* cubic Au1 Pd1 Pt1 Sn1 in F-43m: MACE-MPA-0 (machine-learned potential) (remark: without LO-TO splitting) highest zone-center phonon frequency 136 cm⁻¹
* Br4 Co1 Pt1, atomically thin sheet: optB86b-vdW work function 5.09 eV
* K2Sb2Al2O7 in P-3m1, +1.2% shear strain between [1-100] and [0001]: DFT-PBEsol energy relative to the unstrained cell 0.065 meV/atom, shear stress 0.105 GPa
* orthorhombic C2 Ta1 Ti1 in Pmmn, uniaxial [100] strain of +0.8%: DFT (LDA) density of states within about 0.2 eV of the Fermi level 0.306 states/eV per atom
* KBe2BO3F2 in R32, -0.8% uniaxial strain along [11-20]: DFT-PBEsol lattice constant c 18.87 Å, density 2.402 g/cm³, mean distance to the nearest neighbour 1.596 Å, shortest distance from B to its first shell of neighbours 1.372 Å, longest distance from B to its first shell of neighbours 1.373 Å, mean transverse strain 0.297 % [expt.: unstrained KBe2BO3F2 (R32): a = 4.427, c = 18.744 Å, density = 2.41 g/cm³ (single crystal)]
* InTe in P-6m2, on the lattice of InSe: PBE+D3(BJ) (remark: without LO-TO splitting) highest zone-center phonon frequency 238 cm⁻¹
* Fe2IrAl in P4/mmm: DFT-PBE net magnetic moment 1.08 μB per atom
* orthorhombic ordered Cd0.2Hg0.8Se in Imm2: Stillinger-Weber (force field) shear modulus (Hill average) 20.95 GPa, Young's modulus (Hill average) 55.40 GPa, Poisson's ratio (Hill average) 0.322, longitudinal speed of sound in a polycrystal 3.211 km/s, transverse speed of sound in a polycrystal 1.644 km/s, elastic Debye temperature 180.4 K
* B2 ruthenium aluminide in Pm-3m: DFT-PBE elastic constant C44 123.3 GPa, Poisson's ratio (Hill average) 0.274, longitudinal speed of sound in a polycrystal 6.617 km/s, transverse speed of sound in a polycrystal 3.694 km/s, elastic Debye temperature 512.5 K [expt.: Poisson's ratio = 0.28 (polycrystal, experimental column of Table 8)]
* hexagonal tin in P6_3/mmc, -0.8% (11-20) biaxial strain: PET-MAD-S 1.6 (machine-learned potential) energy relative to the unstrained cell 1.001 meV/atom, mean in-plane stress, positive in tension -0.582 GPa
* Ni3TeO6 in R3: DFT-PBEsol (remark: not the ground state) density 6.498 g/cm³, mean distance to the nearest neighbour 1.981 Å, lattice constant a 5.088 Å, lattice constant c 13.67 Å [expt.: a = 5.109, c = 13.767 Å (292 K, X-ray diffraction)]
* cubic Al1 Si1 Zn2 in Fm-3m, 12 GPa: DFT-PBE lattice constant a 6.105 Å, density 5.423 g/cm³, mean distance to the nearest neighbour 2.644 Å, mean distance from the Al site to its 8 nearest neighbours 2.644 Å